With vdW-DF-cx, we obtain for BaZrRhAl (F-43m) a volume of 20 Å³/atom.
In the lab, MgTa2O6 (P42/mnm) shows a volume of 11.38 Å³/atom (diffraction). Calculations on magnesium tantalate (No. 12) with r2SCAN yield a volume of 12 Å³/atom.
In the lab, Si (Ia-3) shows a volume of 18.26 Å³/atom (diffraction). With HSE06, we obtain for Si (Ia-3) a volume of 18 Å³/atom.
Calculations on Sc2N (No. 186) (+1.2% biaxial strain in the (11-20) plane) with PET-MAD-S 1.6 (machine-learned potential) yield a volume of 16 Å³/atom.
With rVV10, we obtain for HfN2O6F2 (No. 164) a volume of 12 Å³/atom.
With HISS, we obtain for Pb3SnSe4 (No. 123) a volume of 29 Å³/atom.
With r2SCAN, we obtain for Ba4Cu3Au (No. 187) a volume of 37 Å³/atom.
Calculations on SrYCd4 (No. 119) with r2SCAN+SOC yield a volume of 28 Å³/atom.
Calculations on Zr4CN3 (No. 166) (at 3 GPa) with r2SCAN yield a volume of 12 Å³/atom.
In the lab, Ag2GeS3 (Cmc21) shows a volume of 22.06 Å³/atom (diffraction). With r2SCAN, we obtain for Ag2GeS3 (No. 9) a volume of 22 Å³/atom.
With GAM, we obtain for SiSO (No. 24) a volume of 19 Å³/atom.
With LDA, we obtain for L12 NbRu3 (+2% uniaxial strain along [001]) a volume of 14 Å³/atom.
Calculations on Ba2Cu3Ag (No. 8) with SevenNet-0 (machine-learned potential) yield a volume of 27 Å³/atom.
With PET-MAD-S 1.6+D3(BJ) (machine-learned potential), we obtain for Li2LaBiSe4 (P2/m) a volume of 24 Å³/atom.
Calculations on TiNbS (No. 129) with vdW-DF3-opt2 yield a volume of 16 Å³/atom.
Calculations on LaGa2Al4 (Cmmm) with r2SCAN yield a volume of 19 Å³/atom.
Calculations on TiPd2Zn (I4/mmm) with revTPSS yield a volume of 14 Å³/atom.
As measured, unstrained AlN (P63mc) has a volume of 10.43 Å³/atom (diffraction). With PET-MAD-S 1.6 (machine-learned potential), we obtain for aluminum nitride (No. 216) (+1.5% uniaxial strain along [001]) a volume of 10 Å³/atom.
Calculations on MgYPdAg (No. 216) with r2SCAN yield a volume of 20 Å³/atom.
Calculations on Sc2IrCu (Fm-3m) with r2SCAN yield a volume of 17 Å³/atom.
With rVV10, we obtain for HfAuCl6 (No. 2) a volume of 25 Å³/atom.
Calculations on CaZnGa2Al (No. 119) (-1.5% biaxial strain in the (001) plane) with HISS yield a volume of 19 Å³/atom.
With HSE06, we obtain for TiV2Ru (F-43m) (at 9 GPa) a volume of 13 Å³/atom.
With rVV10, we obtain for HgPtCl6 (C2/m) (+1.5% uniaxial strain along [001]) a volume of 25 Å³/atom.
With PET-OMAD-S (machine-learned potential), we obtain for TiMo3 (No. 71) a volume of 15 Å³/atom.
With MACE-MPA-0 (machine-learned potential), we obtain for Sc2HfS4 (Cmmm) a volume of 20 Å³/atom.
Calculations on Cs3Au2I (No. 123) with r2SCAN yield a volume of 43 Å³/atom.
When unstrained SiS2 (I-42d) is measured, the volume is 21.34 Å³/atom (diffraction). Calculations on HP3-silicon disulfide (+0.8% biaxial strain in the (110) plane) with PET-OMAD-S+D3(BJ) (machine-learned potential) yield a volume of 20 Å³/atom.
When unstrained AgInS2 (I-42d) is measured, the volume is 24.16 Å³/atom (diffraction). Calculations on chalcopyrite AgInS2 (I-42d) (-3% biaxial strain in the (001) plane) with LDA yield a volume of 23 Å³/atom.
In the lab, PtSi (Pnma) shows a volume of 14.95 Å³/atom (diffraction). With OFR2, we obtain for platinum silicide (No. 129) a volume of 14 Å³/atom.
Measurements on NbAs (I41md) find a volume of 17.39 Å³/atom (diffraction). Calculations on NbAs (I41md) with HSE06 yield a volume of 17 Å³/atom.
Calculations on ZnCdSSe (No. 8) with PET-OMat-S (machine-learned potential) yield a volume of 25 Å³/atom.